| compound | symmetry | case | theory | remark | result | experimental value |
|---|---|---|---|---|---|---|
| IrCuGe$_2$ (010) surface | Pnnm | 13.1 Å thick | PET-MAD-S 1.6 (machine-learned potential) | - | E$_{surf}$ 1.25 J/m^2 | - |
| WTiO$_4$ (001) surface | P2$_1$/c | 5.0 Å thick | r2SCAN | - | conduction band minimum below the vacuum level 4.43 eV | - |
| TiAl | P4/nmm | (100) surface, 5.6 Å film | r2SCAN | - | WF 3.58 eV | - |
| Ag (silver) | - | (001) surface plane, 6.2 Å thick | PBE | - | E$_{surf}$ 0.84 J/m^2 | Ag (Fm-3m): mean surface energy 1.14 J/m² |
| Na$_5$CoSO$_2$ | P4/mmm | neutral boron in an interstitial position (B$_{i}$), 36 atoms/cell | PBE | - | maximum atomic displacement in the host lattice 1.537 Å | - |
| Be12Ti | I4/mmm | neutral Ti vacancy, 52-atom cell | LDA | - | density of states within about 0.4 eV of the Fermi energy 0.207 states/eV per atom | - |
| C54 titanium disilicide (001) surface | Fddd | 4.3 Å thick | PBE | - | density of states within about 0.2 eV of the Fermi energy 0.791 states/eV per atom | - |
| delta-titanium hydride | Fm$\bar{3}$m | neutral nitrogen in an interstitial position (N$_{i}$), 48-atom simulation cell, H-rich chemical potentials | PET-OMat-S (machine-learned potential) | - | energy of formation -0.36 eV | - |
| BaMn$_2$As$_2$ (barium manganese arsenide) | I4/mmm | - | PBEsol | - | lattice parameter along the a axis 4.014 Å; lattice parameter c 13.05 Å | a = 4.169, c = 13.473 Å (tetragonal ThCr2Si2-type, single crystal, 293 K, single-crystal x-ray diffraction) |
| ordered Sn$_{0.25}$Si$_{0.25}$Ge$_{0.5}$ (110) surface | I$\bar{4}$2d | 4.2 Å thick hydrogen-passivated film | PBEsol | - | calculated band gap 1.75 eV | - |
| ordered AlTe0.25Se0.25S0.5 | P3m1 | Sn_Al defect (site 3 of 4), 1-in-16 replacement | LDA | doubtful | total spin magnetic moment of the cell 0.000 μ_B; largest atomic spin magnetic moment 0.000 μ_B | - |
| ferruccite (sodium tetrafluoroborate) | Cmcm | (001) surface plane, 3.4 Å thick | HSE06@PBE | - | conduction band minimum below the vacuum level 1.32 eV | - |
| SiO$_2$ (silica) | Pna2$_1$ | (010) surface plane, 17.8 Å thick | LDA | - | ionization potential (IP) 8.41 eV | SiO2 (amorphous): ionisation energy 9.4 eV |
| ScInN2 | P4/mmm | - | PBE0 | - | calculated smallest direct gap 2.768 eV | - |
| PdPt3Se4S4 | P-1 | - | PBEsol | - | crystal density 7.393 g/cm3; mean nearest-neighbour distance 2.287 Å; lattice parameter along the a axis 5.533 Å; lattice parameter b 5.653 Å; lattice parameter c 8.158 Å; mean interatomic distance between palladium and its 4 nearest neighbouring atoms 2.374 Å | - |
| In$_2$GaAl$_3$N$_6$ | Cm | nitrogen-site carbon (C$_{N}$) (next to 3 Al and 1 In), 1 out of 18 | HSE06@PBE | doubtful | calculated energy of the lowest unoccupied state relative to the highest occupied state 0.998 eV | - |
| Li$_2$NbBiO$_6$ | R$\bar{3}$ | niobium-site titanium (Ti$_{Nb}$), 1 out of 4 | PET-MAD-S 1.6+D3(BJ) (machine-learned potential) | - | substitution energy E$_{sub}$ 1.29 eV | - |
| rutile-type ZrO2 | P42/mnm | (001) surface, 9.7 Å film | PBEsol | - | mean nearest-neighbour distance 1.976 Å; slab thickness d between the centres of the outermost atoms 8.179 Å; min. internuclear distance 1.935 Å | - |
| gray arsenic | R$\bar{3}$m | - | PBEsol+D3(BJ) | - | volume 19.9 Å3/atom | volume 21.52 Å³/atom (299 K, diffraction) |
| Ta2MoCN2 | Pm | - | PET-MAD-S 1.6 (machine-learned potential) | - | volume 11.4 Å3/atom | - |
| InBNSb | P3m1 | - | PBEsol | - | density of states within about 0.2 eV of the Fermi energy 0.132 states/eV per atom; Hill shear modulus 45.19 GPa; Hill-averaged Young's modulus 117.2 GPa; elastic stiffness c11 171.3 GPa; elastic stiffness c12 71.29 GPa; elastic stiffness c13 38.37 GPa | - |
| TiNbN2 | I41/amd | (001) surface, 8.6 Å film | PET-OMat-S (machine-learned potential) | - | E$_{surf}$ 0.90 J/m^2 | - |
| MgNi2AgGe2 | Pmn21 | (100) surface, 6.1 Å film | PBE | - | density of states within about 0.2 eV of the Fermi energy 0.543 states/eV per atom | - |
| LiBeAs | P4/nmm | (100) surface, 7.5 Å film | SCAN | doubtful: it includes the strain energy of another functional's geometry | E$_{surf}$ 0.66 J/m^2 | - |
| Li3TlTe3 | Pm-3m | - | PBE | - | K$_0$ 27 GPa | - |
| B19 TiAu | Pmma | (110) surface, 7.3 Å film | RPBE | - | total magnetic moment per atom 0.47 μ_B/atom | - |
| Si2CGe | P3m1 | (11-20) surface, 5.1 Å film | PBEsol | - | mean nearest-neighbour distance 1.996 Å; slab thickness d between the centres of the outermost atoms 4.588 Å; min. internuclear distance 1.797 Å | - |
| ordered Mg$_{0.25}$Zn$_{0.75}$S | P3m1 | neutral vacant sulfur site (Va$_{S}$) (site 1 of 4), 32-atom supercell, referenced to the pure elements | revPBE | doubtful: it includes the strain energy of another functional's geometry | energy of formation 3.58 eV | - |
| MgY$_2$C$_2$ (11$\bar{2}$0) surface | P$\bar{6}$m2 | 5.6 Å thick | r2SCAN | - | density of states within about 0.2 eV of the Fermi energy 0.495 states/eV per atom | - |
| CoPtNi (010) surface | Imm2 | 8.9 Å thick | optB88-vdW | - | density of states within about 0.2 eV of the Fermi energy 1.289 states/eV per atom; spin polarisation near the Fermi level -64.24 %; largest atomic spin magnetic moment 1.915 μ_B | - |
| Mo$_2$WC$_3$ | R32 | - | PBEsol | - | density of states within about 0.4 eV of the Fermi energy 0.204 states/eV per atom | - |
| Na14Mn2O9 | P-3 | H substituting for O (site 3 of 3), 1 in 9 | HSE03 | doubtful: the moment doesn't fit the electron count, so bands are partly filled on this k-mesh | calculated maximum gap around the Fermi energy 1.665 eV; calculated energy of the lowest unoccupied state relative to the highest occupied state 0.000 eV; total spin magnetic moment of the cell 9.5 μ_B; largest atomic spin magnetic moment 4.435 μ_B | - |